Simulation summary

Q: What does HSE give for tin(IV) oxide (No. 62)?
A: The V/N is 11.6 A^3/atom.
When SnO2 (P42/mnm) is measured, the volume is 11.91 Å³/atom (diffraction).

Task: estimate the r²SCAN result for damiaoite (PtIn₂) (+1.5% shear, axes [110] and [001]) (remark: without LO-TO splitting).
Answer: highest-frequency Γ mode without LO–TO splitting 138 cm⁻¹

Task: estimate the AM05 result for sodium metaniobate (No. 99).
Answer: V/N 12.4 A^3/atom
In the lab, NaNbO3 (Pbcm) shows a volume of 11.88 Å³/atom (diffraction).

Task: estimate the rVV10 result for Sn₂ZrS₄Te₂ (No. 156).
Answer: near-Fermi-level density of states (DOS, window half-width ≈ 0.2 eV) 0.257 states/eV per atom, GH 13.12 GPa, Young's modulus (Voigt–Reuss–Hill average) 34.79 GPa, elastic stiffness coefficient c11 82.42 GPa, elastic stiffness coefficient c12 31.56 GPa and elastic stiffness coefficient c13 17.61 GPa

Task: estimate the MS-B86bl result for Zr₂InN (No. 160).
Answer: calculated band gap 0.00 eV

Q: What does r²SCAN give for MgCdSe₂ (No. 115) ((100) plane strained biaxially by -0.75%)?
A: The strain energy is 0.748 meV atom⁻¹ and the average in-plane stress (tensile positive) is -0.580 GPa.

Q: What does GGA-PBEsol give for Rb₂AuCl (No. 63) (remark: without LO-TO splitting)?
A: The highest-frequency Γ mode without LO–TO splitting is 148 cm⁻¹.

Task: estimate the PET-OMat-S (machine-learned potential) result for Ta₃NiPt (No. 42).
Answer: V/N 16.3 A^3/atom